Within Boltzmann equation in r2SCAN, K2AuP (potassium gold phosphide) (space group No. 63) is found to have an off-diagonal share of the lattice thermal conductivity at 300 K from r2SCAN Boltzmann transport of 10.72 %, a lattice thermal conductivity anisotropy ratio κ_max/κ_min at 300 K (BTE, r2SCAN) of 1.27, a lattice thermal conductivity along the least conductive direction at 300 K (BTE, r2SCAN) of 1.05 W/(m K), a mean ratio of phonon line width to phonon frequency at 300 K (DFT-BTE, r2SCAN) of 4.33 % and a BTE-calculated mean phonon thermal conductivity κ_ph at 300 K using the r²SCAN functional of 1.15 W/(m K).

The (201) surface of ScPtGe (space group Pnma) was studied in r2SCAN+rVV10, where its work function φ equals 3.93 eV.

Within hybrid DFT (HSE06), Mg2TeSe (space group No. 115) is found to have a computed E_g of 2.82 eV.

double perovskite Ca2CoTeO6 was studied in r2SCAN+U, where its magnetization M equals 0.00 Bohr magnetons per atom.

Within DFT (r2SCAN), intermetallic WNi4 (space group No. 87) is found to have a cell volume per atom of 11.3 Å³/atom. When it is measured, the volume is 11.67 Å³/atom (diffraction).

Mg2GaSbN4 (space group No. 31) was studied in hybrid DFT (HSE06), where its enthalpy of formation equals -0.44 eV atom⁻¹.

Within r2SCAN, from the Fermi surface, SrCuP (strontium copper phosphide) (space group No. 194) is found to have a ⟨ω_p⟩ of 0.68 eV.

Within r2SCAN, from the optical spectrum, D022 HfAl3 (wavelength: 633, thickness: 10) is found to have an intraband plasma frequency of 5.01 eV.

A (100) slab of Ti7TaC8 (titanium tantalum carbide) (space group No. 225) was studied in DFT (r2SCAN), where its surface energy σ equals 1.75 J m⁻².

Within Boltzmann equation in r2SCAN+rVV10, MgCd2ZnTe4 (magnesium cadmium zinc telluride) (space group No. 82) is found to have an off-diagonal share of the lattice thermal conductivity at 300 K from r2SCAN Boltzmann transport of 1.60 %, a r2SCAN+rVV10 anisotropy ratio (max/min) of the lattice thermal conductivity at 300 K of 1.08, a minimum over directions of the lattice thermal conductivity (LTC) at 300 K using r²SCAN with a dispersion correction of 4.38 W/(m K), a mode-averaged phonon linewidth normalized by frequency at 300 K in r2SCAN with van der Waals corrections of 1.5 % and a BTE-calculated mean phonon thermal conductivity κ_ph at 300 K using the r²SCAN functional of 4.61 W/(m K).

A (310) slab of NaIn5S8 (sodium indium sulfide) (space group No. 216) was studied in r2SCAN+rVV10 (remark: perhaps lowered by a distortion), where its surface energy σ equals 0.55 J m⁻².

Within r2SCAN+rVV10, SrLaTe2 (strontium lanthanum telluride) (space group No. 164) is found to have a minimum plasma frequency over polarization directions of 0.45 eV, a second-highest principal plasma energy divided by the highest of 1, a solar absorptance α_s (flat surface) of 67 %, a T_vis (daylight, 10 nm thick film) of 81 %, a plasmonic figure of merit −ε′/ε″ at 1064 nm of 2.45 and a reflectance R at λ = 1064 nm of 73 %.